Calculated properties

When CrNi2Ag (space group P4/mmm, no. 123) (at a pressure of 5 GPa) is calculated with PBEsol (remark: without LO-TO splitting), the highest optical phonon frequency at Γ is 318 cm^-1.
When NaGaSi (space group P63/mmc, no. 194) is calculated with LDA, the lowest zone-centre optic mode frequency (negative when imaginary) is 32.70 cm^-1.
When Zr2N2O (space group C2/m, no. 12) is calculated with PBEsol0, the V/N is 14.3 Å3/atom.
When Cs2RbInI4 (space group P2/m, no. 10) is calculated with r²SCAN+rVV10, the V/N is 50.4 Å3/atom.
We ran r²SCAN+D3(BJ) on Ag6TaNbS8 (space group P-4m2, no. 115) and found that its V/N is 27.0 Å3/atom.
We ran HSE06 on MgPbSn2Te4 (space group P2/m, no. 10) and found that its calculated minimum direct band gap is 0.669 eV.
When AlSc2In3N6 (space group P3m1) is calculated with HSE06, the calculated bandgap energy is 2.82 eV.
We ran rVV10 on Bi2Te5 (space group C2/m, no. 12) and found that its maximum phonon frequency at Γ (simulation cell) is 136.9 cm^-1.
When VNbSiGe (space group Pmm2, no. 25) is calculated with HSE06, the density of states within about 0.2 eV of the Fermi energy is 0.384 states/eV per atom, the mean Fermi speed is 5.464 10⁵ m/s, the polycrystalline shear modulus in the Voigt-Reuss-Hill approximation is 68.96 GPa, the VRH-averaged elastic modulus E is 182.8 GPa, the ν (Hill average) is 0.326 and the longitudinal wave velocity of the polycrystalline aggregate is 6.265 km s⁻¹.
When HfMo2O8 (hafnium molybdate) (space group P-3m1, no. 164) ((0001)-plane biaxial strain: -2.4%) is calculated with HSE06+D3, the V/N is 16.3 Å3/atom.
When V2Pt3 (space group I4/mmm, no. 139) is calculated with PBEsol (remark: without LO-TO splitting), the highest optical phonon frequency at Γ is 315 cm^-1.
We ran r²SCAN+rVV10 on Sn3TeSe5 (space group R3, no. 146) ((0001)-plane biaxial strain: -1.5%) and found that its unit-cell parameter a is 6.612 angstrom, its cell parameter along the c axis is 19.27 angstrom, its density ρ is 5.999 g/cc, its mean NN distance is 2.718 angstrom, its shortest Sn–X distance (X in the first shell) is 2.696 angstrom and its largest Sn–ligand distance in the first coordination shell is 2.885 angstrom.
We ran rSCAN on Ti6CN5 (space group P-31m, no. 162) and found that its V/N is 9.6 Å3/atom.
When Ti3Mo2Co (space group P4/mmm) is calculated with LAK, the density of states within about 0.2 eV of the Fermi energy is 0.999 states/eV per atom, the spin polarization near E_F is -11.85 % and the largest atomic spin magnetic moment is 1.447 μ_B.
When Zn5Se3STe (space group Cm) (+2% biaxial strain in the (001) plane, other dimensions held) is calculated with LDA, the elastic strain energy is 8.223 meV atom⁻¹ and the half-trace of the in-plane stress tensor (compression negative) is 2.851 GPa.
We ran HSE06 on In4AlGaN6 (space group Pm, no. 6) (uniaxial ε_[100] = +2%, ε_⊥ = 0) and found that its calculated bandgap energy is 1.14 eV.
When Ta2HfB6 (space group P6/mmm, no. 191) is calculated with PBEsol, the electrical resistivity at 300 K is 7.5 μΩ-cm.
When CaCu2Zn2 (space group I4/mmm, no. 139) is calculated with r2SCAN, the c-axis resistivity–mean free path product is 13.26 10⁻¹⁶ Ω m².
We ran vdW-DF-C09 on WC-type molybdenum monophosphide and found that its V/N is 14.4 Å3/atom. Experiment gives MoP (P-6m2) a volume of 14.35 Å³/atom (diffraction).
We ran HISS on Ba2CuSe3 (space group Immm, no. 71) and found that its calculated bandgap energy is 0.00 eV.
We ran r2SCAN on InGa2AlP4 (space group C2/m) (remark: without LO-TO splitting) and found that its highest optical phonon frequency at Γ is 321 cm^-1.
When MoTi3Si4 (space group Pmm2, no. 25) is calculated with HSEsol, the density of states within about 0.2 eV of the Fermi energy is 0.321 states/eV per atom.
When ZrWSi (space group Fmmm, no. 69) is calculated with HSE06, the calculated bandgap energy is 0.00 eV.
We ran PET-MAD-S 1.6 (machine-learned potential) on Sc2InN3 (space group I4/mmm, no. 139) ((001)-plane biaxial strain: +1.5%) and found that its elastic strain energy is 5.623 meV atom⁻¹ and its half-trace of the in-plane stress tensor (compression negative) is 4.915 GPa.